{"formula": "Zn5S2Te3 (11-20) surface", "sg": "R3m", "case": "8.2 Å thick film", "xc": "PBE0", "theoretical direct band gap [eV]": 3.489}
{"formula": "CaCdBr4", "sg": "C2/m", "xc": "LDA (VWN)", "theoretical direct band gap [eV]": 2.772}
{"formula": "chalcopyrite TlCuSe2 (110) surface", "case": "8.3 Å thick film", "xc": "revPBE", "theoretical direct band gap [eV]": 0.216}
{"formula": "Pb5S4Se (100) surface", "sg": "I4/mmm", "case": "8.3 Å thick film", "xc": "RPBE", "theoretical direct band gap [eV]": 1.252}
{"formula": "aluminum oxide", "case": "film, in (0001) orientation,, thickness: approx. 9 Å", "xc": "AM05", "theoretical direct band gap [eV]": 5.081}
{"formula": "defect stannite zinc indium selenide", "xc": "PBE+D3", "theoretical direct band gap [eV]": 0.822, "experiment": "ZnIn2Se4 (I-42m): band gap = 1.82 eV (film, 293 K, optical absorption)"}
{"formula": "tetragonal zirconium dioxide (101) surface", "case": "11.8 Å thick film", "xc": "LDA", "theoretical direct band gap [eV]": 3.714, "experiment": "ZrO2 (tetragonal, P42/nmc): smallest direct gap = 5.87 eV (film, nanostructure, 5 nm layers in Al2O3 nanolaminate, Al2O3 absorption subtracted, optical transmission and reflection)"}
{"formula": "B4 magnesium oxide (10-10) surface", "case": "8.6 Å thick film", "xc": "LDA", "theoretical direct band gap [eV]": 2.931, "experiment": "bulk MgO (Fm-3m): band gap = 7.7 eV (direct, optical)"}
{"formula": "Na2CsBO3", "sg": "Pmmn", "xc": "HSE06@PBE", "theoretical direct band gap [eV]": 5.055}
{"formula": "Sc2YN3", "sg": "Immm", "xc": "HSE03", "theoretical direct band gap [eV]": 1.326}
{"formula": "GeBiSbTe4", "sg": "P21/m", "case": "sheet, 1 layer", "xc": "HSE06@PBE", "theoretical direct band gap [eV]": 1.274, "experiment": "bulk GeBiSbTe4 (trigonal, R-3m): band gap = 0.2 eV"}
{"formula": "zincblende boron phosphide", "sg": "F-43m", "xc": "HSE06@PBE", "theoretical direct band gap [eV]": 4.321, "experiment": "BP (F-43m): smallest direct gap = 4.25 eV (film, photo- and electroreflectance)"}
{"formula": "barium orthostannate", "case": "film, in (001) orientation,, approximately 13 Å thick, with Pb on the outermost Ba sites", "xc": "HSE06@PBE", "theoretical direct band gap [eV]": 4.145}
{"formula": "Ca2SrF6 (110) surface", "sg": "Immm", "case": "9.8 Å thick film", "xc": "PBE+D3(BJ)", "theoretical direct band gap [eV]": 6.575}
{"formula": "ilmenite zinc metastannate (0001) surface", "case": "9.5 Å thick film", "xc": "WC", "theoretical direct band gap [eV]": 1.958, "experiment": "bulk ZnSnO3 (R-3): optical gap = 3.7 eV (at an unstated temperature, by optical absorption)"}
{"formula": "antimony triselenide", "sg": "Pnma", "case": "nanosheet, 2-layer slab", "xc": "HSE06@PBE", "theoretical direct band gap [eV]": 1.348, "experiment": "bulk Sb2Se3 (orthorhombic, Pnma): smallest direct gap = 1.17 eV (298 K)"}
{"formula": "ε-iron monosilicide", "xc": "HSE06", "remark": "doubtful: the step to a band edge, which was taken from another method's bands, may not hold here", "theoretical direct band gap [eV]": 1.434, "experiment": "smallest direct gap = 0.07 eV (cubic FeSi (B20), single crystal, 7 K, spectroscopic ellipsometry)"}
{"formula": "Ag2Se", "sg": "Cmcm", "case": "(100) surface, 6.8 Å film", "xc": "HSE06@PBE", "theoretical direct band gap [eV]": 1.933, "experiment": "bulk Ag2Se (orthorhombic, P212121): band gap = 0.15 eV"}
{"formula": "GaInPAs (010) surface", "sg": "Cm", "case": "8.1 Å thick film", "xc": "PBE", "theoretical direct band gap [eV]": 1.438}
{"formula": "ZnO", "sg": "F-43m", "case": "(110) surface, 11.3 Å film", "xc": "PBE0@PBE", "theoretical direct band gap [eV]": 3.439, "experiment": "bulk ZnO (zinc blende, F-43m): band gap = 3.27 eV"}
{"formula": "germania", "case": "film, in (001) orientation,, thickness: approx. 9 Å", "xc": "r2SCAN", "theoretical direct band gap [eV]": 2.389}
{"formula": "vacancy-ordered double perovskite rubidium hexachlorotitanate", "xc": "HSE06", "theoretical direct band gap [eV]": 3.501}
{"formula": "InAlSe3", "sg": "R32", "case": "(10-10) surface, 5.9 Å film", "xc": "PBE", "theoretical direct band gap [eV]": 1.196}
{"formula": "SnGeSSe3", "sg": "Pm", "case": "sheet, 2 layers", "xc": "HSE06", "theoretical direct band gap [eV]": 1.034}
{"formula": "aluminum monoxycarbide (11-20) surface", "sg": "P-6m2", "case": "6.9 Å thick film", "xc": "HSE06@PBE", "theoretical direct band gap [eV]": 3.509}
{"formula": "sodium carbide (110) surface", "sg": "I4_1/acd", "case": "7.2 Å thick film", "xc": "HSE06@PBE", "theoretical direct band gap [eV]": 4.586}
{"formula": "barium zinc fluoride", "sg": "Cmc2_1", "xc": "PBE0@PBE", "theoretical direct band gap [eV]": 8.084}
{"formula": "Ga2TeSe", "sg": "P3m1", "case": "sheet, 2 layers", "xc": "PBE+D3(BJ)", "theoretical direct band gap [eV]": 1.058, "experiment": "GaTe0.5Se0.5 (alloy, monoclinic, C2/m): band gap = 1.8 eV (nanostructure, photoluminescence)"}
{"formula": "ZrHfS4", "sg": "P2/m", "xc": "LDA", "theoretical direct band gap [eV]": 0.778}
{"formula": "A-type lutetia", "xc": "PBE+D3(BJ)", "theoretical direct band gap [eV]": 3.915, "experiment": "Lu2O3 (Ia-3): band gap = 5.79 eV (optical spectra)"}
{"formula": "β-thorium tetrachloride (110) surface", "case": "11.9 Å thick film", "xc": "HSEsol", "theoretical direct band gap [eV]": 5.314}
{"formula": "indium nitride", "xc": "r2SCAN", "remark": "doubtful: the gap is so narrow that the bands may be crossed or inverted", "theoretical direct band gap [eV]": 0.022, "experiment": "band gap = 0.69 eV (wurtzite, 298 K)"}